monoclinic Tl₃IClF [No. 11]; r²SCAN+rVV10; atomic volume 29.9 Å³/atom
triclinic C₂₄H₁₆CoN₁₀Se₂ [No. 2]; r²SCAN+rVV10; EFG V_zz (Co) -12.3 ×10²¹ V/m²; Co-site field-gradient asymmetry parameter 0.44; modulus of the cobalt nuclear quadrupole coupling e²Qq/h 125 MHz; highest pure quadrupole resonance frequency of cobalt 26.3 MHz; EFG V_zz (Se) 54.6 ×10²¹ V/m²; Se-site field-gradient asymmetry parameter 0.05
orthorhombic K₄BaV₂S₈ [No. 72]; r²SCAN+rVV10; atomic volume 26.8 Å³/atom; vs expt.: volume = 27.10 Å³/atom (153 K, diffraction)
hexagonal VSn [No. 191]; r²SCAN; atomic volume 20.5 Å³/atom
monoclinic Zr₄Zn₂In₅ [No. 10]; r²SCAN; avg. Bader vol. (Zr) 17.4 Å^3; avg. Bader vol. (Zn) 18.1 Å^3; avg. Bader vol. (In) 24.7 Å^3
Cu8Ge2As [Immm]; r²SCAN; reflectance at 450 nm 51 %; reflectance at 550 nm 40 %; reflectance at 633 nm 41 %; reflectance at 650 nm 44 %
orthorhombic Ru₅PtGa₆ [No. 71]; r²SCAN; abs. cross section per particle volume (small sphere in water, 400–700 nm) 15 μm²/μm³; abs. cross section per particle volume (small sphere in water, 700–1350 nm) 11 μm²/μm³
Ba4TiIrO8 [Cmmm]; r²SCAN; rate of change of the band gap with pressure -18.8 meV/GPa; calculated hydrostatic deformation potential of the gap (dE_g/dlnV) 2.18 eV; calculated hydrostatic deformation potential of the lowest direct gap (dE/d ln V) 2.16 eV; d ln M/d ln V 0.19; bulk modulus (K) 116 GPa
tetragonal FrFe₂F₆ [No. 141]; r²SCAN+U; atomic volume 16.3 Å³/atom
tetragonal SrNiSn [No. 129], tin-119 Mössbauer spectra; r²SCAN; chemical isomer shift of tin relative to SnO₂ or CaSnO₃ 1.77 mm/s; Sn quadrupole splitting -0.25 mm/s; EFG V_zz (Sn) 3.04 ×10²¹ V/m²; Sn-site field-gradient asymmetry parameter 0.00
RaAs [P-62m]; r²SCAN+rVV10; number of electrons in occupied 4s states per As atom 1.8; As 4s-band center vs. VBM (occupied states) -9.59 eV; number of electrons in occupied 4p states per As atom 4.5; As 4p-band center vs. VBM (occupied states) -1.52 eV
GdSnGe [Cmcm]; r²SCAN; bandwidth of hyperbolic dispersion 0.00 eV; ⟨ε_2^inter⟩ (800–2500 nm) 28